DFT results

formula, space group, system, theory, remark, result, experiment
CsBrF, I4/mmm, "(110) surface, 6.1 Å film", GGA-PBEsol, -, CBM depth below vacuum 2.87 eV, -
B1 yttrium nitride, -, "(0 0 1) facet, 12.1 Å thick layer", RPBE, -, valence band maximum below the vacuum level 3.00 eV, -
TaGa2Al, -, "(100) film, about 8 Å thick, with In for the outermost Al", GGA-PBEsol, -, density of electronic states g(E) within roughly 0.2 eV on either side of the Fermi level 0.537 states/eV per atom, -
nickel monoaluminide, "C2/m, No. 12", "(1 0 0) facet, 21.4 Å thick layer", vdW-DF-C09, doubtful: it includes the strain energy of another functional's geometry, surface energy per unit area 2.45 J m⁻², -
bismuth selenochloride, "Pnma, No. 62", -, HSE06@PBE, -, calculated E_g 2.18 eV, -
WTeO₆, "R3̄, No. 148", "Mo atom occupying a W lattice site, (0001) biaxial strain ε_∥ = +1% (ordered-cell indexing), 1 of 4 sublattice sites", PBE0@PBE, -, calculated widest band gap in the vicinity of the Fermi level 3.537 eV; calculated occupied-unoccupied gap 3.537 eV, -
Au₃In₂Ga₄, "P3̄m1, No. 164", -, MACE-MPA-0 (machine-learned potential), -, enthalpy of formation -0.23 eV/atom, -
Sb4Se3Te3, Pm, "sheet, 1 layer", PBE+D3(BJ), doubtful, valence band maximum below the vacuum level 5.42 eV, -
Mg₂Sn₂As₃, "R3m, No. 160", "(112̄0) facet, 6.1 Å thick layer", GGA-PBEsol, -, density of electronic states g(E) within roughly 0.2 eV on either side of the Fermi level 0.260 states/eV per atom, -
MgY₂C₂, "P6̄m2, No. 187", "(112̄0) facet, 5.6 Å thick layer", r²SCAN, doubtful: it includes the strain energy of another functional's geometry, surface energy per unit area 1.37 J m⁻², -
Nb₂RhGa, "Pmmm, No. 47", "(1 1 0) facet, 4.6 Å thick layer", GGA-PBEsol, -, density of electronic states g(E) within roughly 0.2 eV on either side of the Fermi level 1.147 states/eV per atom, -
CoNiSi₄, "I4₁/amd, No. 141", "(1 1 0) facet, 5.7 Å thick layer", GGA-PBEsol, -, average nearest-neighbor distance 2.293 Å; slab thickness d between the centres of the outermost atoms 3.842 Å; shortest interatomic contact 2.267 Å, -
Cs₈Mg₄Sb₃AsI₄, "P1, No. 1", -, PET-OMAD-S (machine-learned potential), -, V/N 44.6 Å³ per atom, -
B3N2P, Imm2, "(100) surface, 6.9 Å film", HSE06@PBE, -, valence band maximum below the vacuum level 6.46 eV, -
cubic Laves phase CaIr₂, -, "neutral Ir antisite on the Ca site, 24-site supercell", r²SCAN, -, density of electronic states g(E) within roughly 0.4 eV on either side of the Fermi level 0.856 states/eV per atom, -
zirconium disulfide, "Pca2₁, No. 29", "(1 0 0) facet, 6.4 Å thick layer", HSE, -, CBM depth below vacuum 2.85 eV, -
3R-TaS2, R3m, "sheet, 4 layers", r2SCAN+D3(BJ), -, density of electronic states g(E) within roughly 0.2 eV on either side of the Fermi level 0.750 states/eV per atom, -
titanium dioxide, "Pnma, No. 62", "(0 0 1) facet, 13.6 Å thick layer", GGA-PBE, -, average nearest-neighbor distance 1.852 Å; slab thickness d between the centres of the outermost atoms 12.24 Å; shortest interatomic contact 1.793 Å, -
Zn₄Te₃S, "P4̄3m, No. 215", -, GGA-PBE, -, V/N 27.0 Å³ per atom, -
RhPt, P4/mmm, "(110) surface, 11.6 Å film", GGA-PBE, -, density of electronic states g(E) within roughly 0.2 eV on either side of the Fermi level 1.778 states/eV per atom, -
magnesium oxide, -, "Bi atom occupying a Mg lattice site, 1-in-16 replacement", HSE, "doubtful: the moment doesn't fit the electron count, so bands are partly filled on this k-mesh", calculated widest band gap in the vicinity of the Fermi level 4.575 eV; calculated occupied-unoccupied gap 0.000 eV; net spin magnetic moment per cell 0.767 μB; maximum atom-resolved spin moment 0.236 μB, undoped MgO (Fm-3m): band gap 7.8 eV
sudburyite (palladium antimonide), "P6₃/mmc, No. 194", "(112̄0) facet, 4.1 Å thick layer", GGA-PBEsol, doubtful, density of electronic states g(E) within roughly 0.2 eV on either side of the Fermi level 0.472 states/eV per atom, -
tungsten disilicide, -, "film with its surfaces parallel to the (001) planes, about 12 Å thick, with arsenic in place of the outermost silicon", GGA-PBE, -, density of electronic states g(E) within roughly 0.2 eV on either side of the Fermi level 0.723 states/eV per atom, -
orthorhombic nickel germanide, "Pnma, No. 62", "(1 0 0) facet, 7.9 Å thick layer", LDA, -, surface energy per unit area 2.18 J m⁻², -